First-principles data

Formula & Space group & Method & Remark & Result & lab value \\
\hline
antiperovskite BiCa$_3$N & Pm$\bar{3}$m & HSE & - & computed E$_g$ (direct) 1.05 eV; mass density 4.88 g/cm3; energy relative to the most stable decomposition products -135 meV/atom & - \\
Y2GeO5 & C2/c & r²SCAN & - & computed E$_g$ (direct) 4.81 eV & - \\
α-neodymium metaborate & - & HSE & 4f levels left out & computed E$_g$ (direct) 7.45 eV; computed band gap with SOC 7.37 eV & - \\
Ba$_2$In$_2$Se$_5$ & Pbca & HSE & - & computed E$_g$ (direct) 2.35 eV; computed band gap with SOC 2.26 eV & - \\
ordered CdTe$_{0.8}$S$_{0.2}$ & R3m & HSE & - & computed E$_g$ (direct) 1.13 eV & - \\
BaLa$_4$O$_{15}$Ti$_4$ & P3c1 & HSE & - & computed E$_g$ (direct) 4.66 eV; computed band gap with SOC 4.60 eV; mass density 6.18 g/cm3; energy relative to the most stable decomposition products 29 meV/atom & BaLa4O15Ti4 (P-3c1): band gap = 3.85 eV (powder, diffuse reflectance onset) \\
defect chalcopyrite cadmium gallium telluride & - & HSE & - & computed E$_g$ (direct) 1.95 eV; mass density 5.49 g/cm3; energy relative to the most stable decomposition products -17 meV/atom & density = 5.77 g/cm³ (defect chalcopyrite) \\
O$_9$Sc$_4$Sr$_3$ & R3 & r2SCANh & - & computed E$_g$ (direct) 4.92 eV; computed band gap with SOC 4.89 eV; mass density 4.47 g/cm3; energy relative to the most stable decomposition products 42 meV/atom & - \\
NaTe$_6$Th$_2$Tl$_3$ & C2/m & HSE & - & computed E$_g$ (direct) 1.98 eV & - \\
Rb2Sb4S7 & P21/c & HSE & - & computed E$_g$ (direct) 1.94 eV; computed band gap with SOC 1.84 eV & - \\
O$_8$SnTi$_3$ & P2 & HSE & - & computed E$_g$ (direct) 4.17 eV; computed band gap with SOC 4.01 eV & - \\
ordered MgPbAs$_{0.5}$P$_{1.5}$ & C2 & HSE & - & computed E$_g$ (direct) 0.93 eV & - \\